Simulation summary

r2SCAN gives Fe5Zn (space group Cmmm, #65) a total magnetic moment per atom of 2.10 Bohr magnetons per atom.
GW (G0W0@r2SCAN) predicts that BaSrMgAs2 (space group Cmc21, #36) has a computed Eg^dir of 1.887 eV.
r2SCAN predicts that Cu substituting for Ni in HfTiNi4 (space group F-43m) (1 in 16) has a unit cell dimension a of 6.771 Å, a ⟨dNN⟩ (dopant site, 6-fold coordination) of 2.403 Å and a ΔV/V (per-atom volumes) of 0.579 %.
HISS+SOC gives a (100)-oriented film of AuIn3 (ca. 10 Å thick, outermost indium exchanged for tin) a computed band gap Eg of 0.00 eV.
PET-MAD-S 1.6 (machine-learned potential) predicts that a (110) slab of RuPtZnAl (space group F-43m, #216) (17.0 Å thick film) has a specific surface energy of 1.99 J m⁻².
mBEEF predicts that a neutral yttrium-site vacancy (3-fold site) in Y8Ge5S (space group I-4, #82) (28-atom supercell, referenced to the pure elements) (remark: doubtful: it includes the strain energy of another functional's geometry) has a formation enthalpy of 1.46 eV.
HSE06 predicts that CsFe2Se3 (space group Cmcm, #63) has a mean density of states in a window of roughly ±0.4 eV centred on EF of 0.296 states/eV per atom, a spin polarization near EF of 80.32 % and a maximum local spin moment of 2.574 μ_B. When it is measured, the ordered moment is 1.77 μB (for Fe, 3 K, neutron powder diffraction).
M05-2X gives SnSO (space group P213, #198) a computed band gap Eg of 3.49 eV.
PBEsol gives SiC (carborundum) (space group P42/mnm, #136) an elastic stiffness coefficient c33 of 519.1 GPa, an elastic stiffness coefficient c44 of 147.4 GPa, a ν_VRH of 0.218, a Vickers hardness (empirical model) of 21.69 GPa, a polycrystalline longitudinal sound velocity of 11.36 km/s and a polycrystalline transverse sound velocity of 6.825 km/s. Experiment gives SiC (4H, P63mc) a Poisson's ratio of 0.14 (single crystal, 298 K). Experiment gives SiC (phase not stated) a Knoop hardness of 2600 kgf/mm² (298 K), a longitudinal speed of sound of 12200 m/s (ceramic, density 3.1 g/cm3, acoustic microscopy pulse echo) and a transverse speed of sound of 7.27 km/s (approximate).
rVV10 predicts that an isolated sheet of TaMoS3Te (space group P2/m, #10) (1 monolayer) has a mean density of states in a window of roughly ±0.2 eV centred on EF of 0.592 states/eV per atom.
r2SCAN+rVV10 predicts that Zn substituting for Li in KLi2As (space group Pmmn) (1 in 32) (remark: doubtful: it includes the strain energy of another functional's geometry) has an energy of substitution of 1.58 eV.
r2SCAN+rVV10 gives a hydrogen dopant on a gallium site in InGaZnO4 (indium gallium zinc oxide) (space group R3m, #160) (1/4 substitution) a net spin magnetisation per cell of 2 μ_B and a maximum local spin moment of 0.202 μ_B.